Computed values

[PBEsol] Mo3W4 in C2/m: volume per atom = 15.5 Å^3/atom
[PET-MAD-S 1.6 (machine-learned potential)] LuYCl6 in Fm-3m: volume per atom = 35.7 Å^3/atom
[r2SCAN+D4] Fr2Te3 in Cmc21: volume per atom = 47.7 Å^3/atom
[HSE06] Sr2Sb2O2Te3 in C2/m: volume per atom = 27.5 Å^3/atom
[HSE06] ordered CsCu3STe0.5Se0.5 in Cm (remark: doubtful: it relaxed to a cell whose proportions differ from the given one's by over 8%): volume per atom = 31.3 Å^3/atom
[PET-OMat-S (machine-learned potential)] Co5Ta3 in Cmmm: volume per atom = 13.2 Å^3/atom
[AM05] ZrTiWSi2 in Cmmm: volume per atom = 15.5 Å^3/atom
[PBEsol] antiperovskite InLa3N: volume per atom = 26.0 Å^3/atom [expt.: volume 26.96 Å³/atom (diffraction)]